At the SevenNet-l3i5 (machine-learned potential) level, Sc6AsN5 in P31m, #157 shows a volume of 16.0 Å^3/atom.
According to r2SCAN+rVV10, tritin tetroxide (Sn3O4) in P21/c, #14 (+0.75% uniaxial strain along [001]) has an a-axis length of 8.112 Å, a length of lattice vector b of 4.822 Å, a unit-cell edge length c of 5.804 Å, a crystallographic density D_x of 6.165 g/cm³, a mean nearest-neighbor separation of 2.071 Å and a shortest O–X distance (X in the first shell) of 2.068 Å.
At the SOGGA11 level, Hg2Cd3Se4Te in Imm2, #44 (+1% biaxial strain in the (100) plane) shows a volume of 33.7 Å^3/atom.
According to r2SCAN+D3(BJ), Rb6H4ClF in C2/m, #12 (on the lattice of K6H4ClF) (remark: doubtful) has a direction-averaged hole mass m_h (harmonic mean) of 1.593 m0.
At the DFT-HSE06 level, CoPtNi4 in Pm shows a calculated band gap E_g of 0.00 eV.
According to DFT-PBEsol, Na2RbAsF6 in Fm-3m, #225 has a median photon energy of the optical transitions of 8.703 eV.
At the v2-sregTM level, Ca2In3GaB4O14 in R3, #146 shows a calculated band gap E_g of 2.88 eV.
At the DFT-r2SCAN level, ZrW4Se10 in P-3m1, #164 (remark: doubtful: it includes the strain energy of another functional's geometry) shows an E_form of -0.51 eV atom⁻¹.
At the DFT-HSE06 level, copper titanate (CuTiO3) in P-1, #2 shows a calculated band gap E_g of 3.40 eV.
According to SevenNet-0 (machine-learned potential), Sr4AuHg3 in Pmm2, #25 has an E_form of -0.58 eV atom⁻¹.
At the DFT (LDA) level, Ni3Sn4 in C2/m, #12 (-1.2% uniaxial strain along [100]) (remark: doubtful: the average over energy may be far from the value at the Fermi level itself, and can even change the other way) shows an average DOS within approximately ±0.2 eV of the Fermi level of 0.418 states/eV per atom.
According to evGW@r2SCAN, C4H8N2O2S in P-1, #2 has a calculated band gap E_g of 5.82 eV.
At the LAK level, Ba2AuO2I in R-3m (remark: doubtful) shows a direction-averaged hole mass m_h (harmonic mean) of 4.598 m0.
At the HSE12s level, Zr2CoNiSi2 in C2/m, #12 (-0.75% uniaxial strain along [100]) shows an average DOS within approximately ±0.2 eV of the Fermi level of 0.359 states/eV per atom, a strain-induced change in total energy of 0.773 meV atom⁻¹ and a tension-positive uniaxial stress of -2.213 GPa.
According to DFT-PBEsol, MnIr2Al in P4/mmm, #123 has a net magnetization of 1.00 μ_B/atom.
At the DFT-PBEsol level, Mn5Fe2Co3 in P4/mmm, #123 (-2% biaxial strain in the (100) plane) shows a unit-cell edge length c of 13.72 Å, a crystallographic density D_x of 8.706 g/cm³, a mean nearest-neighbor separation of 2.403 Å, a shortest Fe–X distance (X in the first shell) of 2.394 Å, a distance from iron to the furthest atom in its first coordination sphere of 2.399 Å and a strain perpendicular to the (100) plane of 2.546 %.
According to r2SCAN+rVV10, Ru2IrCo3Ni2 in Pmmm, #47 has a net magnetization of 1.11 μ_B/atom.
At the DFT-PBEsol level, IGZO (InGaZnO4) in R3m, #160 (+0.5% biaxial strain in the (10-10) plane) shows a calculated band gap E_g of 1.11 eV. In the lab, unstrained InGaZnO4 (R-3m) shows a band gap of 3.5 eV (single crystal).
According to r2SCAN+D3(BJ), C8H5NiS5 in P21, #4 (at 6 GPa) has an a-axis length of 5.374 Å, a length of lattice vector b of 7.162 Å, a unit-cell edge length c of 11.01 Å, a crystallographic density D_x of 2.520 g/cm³, a mean nearest-neighbor separation of 1.351 Å and a shortest Ni–X distance (X in the first shell) of 2.035 Å. Experimentally, C8H5NiS5 (P21) has a = 5.918, b = 7.933, c = 11.732 Å (293 K, X-ray diffraction, on the paper's own axes).
At the DFT-r2SCAN level, scandium disilicide (ScSi2) in I41/amd, #141 shows a volume of 17.3 Å^3/atom. When ScSi2 (P6/mmm) is measured, the volume is 15.02 Å³/atom (diffraction).
At the DFT-r2SCAN level, CdPbHg4Zn2Te8 in Cm, #8 shows an E_form of -0.31 eV atom⁻¹.
According to SevenNet-l3i5 (machine-learned potential), FeAl12 in Im-3, #204 has an E_form of -0.12 eV atom⁻¹.
At the DFT-HSE06 level, cadmium diphosphide (CdP2) in Pna21, #33 (+1% biaxial strain in the (100) plane) shows a calculated direct band gap of 2.328 eV, a direction-averaged hole mass m_h (harmonic mean) of 0.587 m0, a strain-induced change in total energy of 1.223 meV atom⁻¹ and a mean in-plane stress σ_∥ (positive = tensile) of 0.981 GPa. Experiment gives unstrained CdP2 (P43212) a band gap of 2.02 eV (single crystal, 293 K).
According to rev-vdW-DF2, TiMo2S3Se3 in Cm (remark: doubtful: the gap is so narrow that the bands may be crossed or inverted) has a calculated band gap E_g of 0.14 eV.
At the MACE-MPA-0 (machine-learned potential) level, LuCo in Cmcm, #63 shows an E_form of -0.26 eV atom⁻¹.
At the PBEsol+DMFT level, Cr2TaNbC4 in Cmmm, #65 shows a largest persistent d-electron local moment in the paramagnet of 1.853 μ_B and a maximum instantaneous local moment of a d shell of 2.505 μ_B.
According to DFT (LDA), NbMn4Co in F-43m, #216 has a net magnetization of 0.00 μ_B/atom.
At the PET-OMAD-S (machine-learned potential) level, MgTiIrGa in F-43m, #216 shows a volume of 14.8 Å^3/atom.
At the DFT-r2SCAN level, LaY2ScP4 in Imma, #74 (-1.5% biaxial strain in the (001) plane) shows a volume of 22.8 Å^3/atom.
At the LAK level, RhCu2Al3 in P-3m1, #164 shows a volume of 13.4 Å^3/atom.
At the DFT-PBEsol level, SrAg2GeS2Se2 in C2, #5 shows a volume of 23.2 Å^3/atom.
According to DFT-HSE06, BaBiO3 in Pm-3m (at 4 GPa) has an average DOS within approximately ±0.2 eV of the Fermi level of 0.119 states/eV per atom.